[HSE06@PBE] ZnNa2SiO4 (space group C2221, No. 20): calculated band gap = 5.1 eV
[PBEsol] ordered W0.5Mo0.5Se2, nanosheet: electron affinity = 5.0 eV
[PW91] PbSnGeSi (space group Pmm2, No. 25), ε_biax = +1.5% in the (001) plane: density of states within about 0.4 eV of the Fermi level = 0.101 states/eV per atom
[PET-MAD-S 1.6 (machine-learned potential)] SiGe (space group Pmna), -2% biaxial strain in the (001) plane: lowest optical phonon at the zone centre (negative if imaginary) = 81.35 cm⁻¹
[PET-OMat-S (machine-learned potential)] manganese cobalt boride MnCoB (space group Fmmm, No. 69): volume = 9 Å³/atom
[PET-OMAD-S+D3(BJ) (machine-learned potential)] barium titanium oxide Ba3TiO5 (space group I4/mcm, No. 140), ε_biax = -0.5% in the (110) plane: volume = 17 Å³/atom
[SevenNet-l3i5 (machine-learned potential)] ordered AlAs0.4Sb0.6 (space group I-4m2, No. 119), ε_biax = +1% in the (001) plane: lowest optical phonon at the zone centre (negative if imaginary) = 48.51 cm⁻¹
[HSE06@PBE] In2SeS, sheet, +2.4% biaxial strain in its plane (remark: doubtful): electron affinity = 4.5 eV
[PET-OMAD-S (machine-learned potential)] CdZnS2 (space group P3m1), -3% biaxial strain in the (11-20) plane, other dimensions held (remark: without LO-TO splitting): highest zone-center phonon frequency = 355 cm-1
[r²SCAN+D4] ordered InSe0.25S0.75 (space group P1, No. 1): mean electron effective mass = 0.30 m_e
[MACE-MPA-0 (machine-learned potential)] lead magnesium zirconium oxide PbMgZr2O6 (space group P4/mmm, No. 123) (remark: without LO-TO splitting): highest zone-center phonon frequency = 812 cm-1
[PBEsol] Ti8Al4CN3 (space group P2/m), +3% biaxial strain in the (001) plane, other dimensions held (remark: doubtful: the average over energy may be far from the value at the Fermi level itself, and can even change the other way): density of states within about 0.4 eV of the Fermi level = 0.467 states/eV per atom
[vdW-DF2] SrAu5 intermetallic (space group P6/mmm, No. 191): calculated band gap = 0.0 eV
[PBEsol] GeBrI, nanosheet: mean distance to the nearest neighbour = 2.861 Å, height between the outermost atoms = 3.316 Å, lattice constant a = 4.089 Å, mean distance from the Ge site to its 6 nearest neighbours = 2.887 Å
[SevenNet-l3i5 (machine-learned potential)] scandium bismuth titanium oxide ScBi2TiO6 (space group R3, No. 146): elastic constant C44 = 31.56 GPa, Poisson's ratio (Hill average) = 0.258, longitudinal speed of sound in a polycrystal = 3.556 km/s, transverse speed of sound in a polycrystal = 2.030 km/s, elastic Debye temperature = 282.7 K
[LDA] marcasite-type OsAs2: volume = 17 Å³/atom; vs lab value: volume 16.82 Å³/atom (diffraction)